First-principles data

| formula | space group | system | method | remark | ω$_{max}$(Γ) [cm-1] | experiment |
|---|---|---|---|---|---|---|
| In5Sb3As2 | C2 | - | PBEsol | without LO-TO splitting | 209 | - |
| C$_{16}$H$_{20}$S$_2$ | P$\bar{1}$ | at a pressure of 4 GPa | r2SCAN+D3(BJ) | without LO-TO splitting | 3231 | - |
| Rb2Ag2HfSe4 | C222 | - | PBEsol | without LO-TO splitting | 239 | - |
| C$_6$H$_6$N$_2$OS$_2$ | P2$_1$ | - | SevenNet-0+D3(BJ) (machine-learned potential) | doubtful: it relaxed to a cell whose proportions differ from the given one's by over 8%; without LO-TO splitting | 3341 | - |
| UCoGa5 | P4/mmm | +3% uniaxial strain along [001] | r2SCAN | without LO-TO splitting | 258 | - |
| Sn$_5$Zn$_2$Se$_3$Te$_4$ | Imm2 | - | PET-MAD-S 1.6 (machine-learned potential) | without LO-TO splitting | 224 | - |
| BaMn2Pb2 | I4/mmm | - | PET-OMat-S (machine-learned potential) | without LO-TO splitting | 169 | - |
| CuHf | Pm-3m | - | r2SCAN | without LO-TO splitting | 146 | - |
| Mg$_4$Sc$_5$Ni | P4/mmm | - | LDA | without LO-TO splitting | 274 | - |
| IrCo4Al5 | P4/mmm | - | HSE06 | without LO-TO splitting | 454 | - |
| Lu$_2$InSi$_2$ | Immm | - | PBEsol | without LO-TO splitting | 438 | - |
| MgSn$_4$Se$_5$ | I4/m | - | MACE-MPA-0 (machine-learned potential) | without LO-TO splitting | 183 | - |
| PbSn$_2$ZnTe$_4$ | P2/m | - | PET-OMat-S (machine-learned potential) | without LO-TO splitting | 117 | - |
| PbAgTeF | P4/nmm | - | r2SCAN | without LO-TO splitting | 231 | - |
| Cd2Zn2S3Te | R3m | - | Stillinger-Weber (force field) | without LO-TO splitting | 439 | - |
| PbCdSnTe3 | Imm2 | - | PET-OMat-S (machine-learned potential) | without LO-TO splitting | 109 | - |
| V$_4$Re$_5$ | I4/mmm | - | PET-OMat-S (machine-learned potential) | without LO-TO splitting | 324 | - |
| C$_3$H$_5$P$_3$O$_8$ | Cmc2$_1$ | - | rVV10 | without LO-TO splitting | 3165 | - |
| w-InN | - | (0001) biaxial strain, ε$_∥$ = +2.25%, ε$_⊥$ = 0 | PET-OMat-S (machine-learned potential) | without LO-TO splitting | 509 | InN (F-43m): highest zone-centre phonon = 457 cm⁻¹ (film, Raman scattering) |
| Sn2Zn3Se2Te3 | C2/m | - | PET-OMAD-S (machine-learned potential) | without LO-TO splitting | 150 | - |
| HgMnSeTe | P$\bar{4}$m2 | - | PET-OMat-S (machine-learned potential) | not the ground state; without LO-TO splitting | 196 | - |
| Sr$_2$LuO$_3$F | P4/nmm | - | SevenNet-0+D3(BJ) (machine-learned potential) | without LO-TO splitting | 616 | - |
| C$_3$F$_6$ | P$\bar{1}$ | - | HSE06+D3(BJ) | without LO-TO splitting | 1852 | - |
| Co$_8$Fe$_4$SnSi$_3$ | Pm$\bar{3}$m | - | SevenNet-0 (machine-learned potential) | without LO-TO splitting | 346 | - |
| HfV$_3$Ga$_2$C$_2$ | P3m1 | - | PET-OMAD-S (machine-learned potential) | without LO-TO splitting | 705 | - |
| Pt$_4$Al$_5$Ge | Cmmm | - | PET-OMAD-S (machine-learned potential) | without LO-TO splitting | 403 | - |
| Rb3KZn2Pb2 | Pm, no. 6 | - | PET-OMAD-S (machine-learned potential) | without LO-TO splitting | 203 | - |
| TlSb$_2$ | P6/mmm | - | MACE-MPA-0 (machine-learned potential) | without LO-TO splitting | 53 | - |
| ZnTiGeO5 | C2/c | - | rigid-ion Morse (force field) | without LO-TO splitting | 913 | - |
| TiMo$_2$Ru$_3$ | P$\bar{6}$m2 | - | SevenNet-0 (machine-learned potential) | without LO-TO splitting | 242 | - |
| RbAlBiH | P3m1 | - | PBEsol | without LO-TO splitting | 1560 | - |
| B1 NpS | - | - | r2SCAN | doubtful; without LO-TO splitting | 272 | - |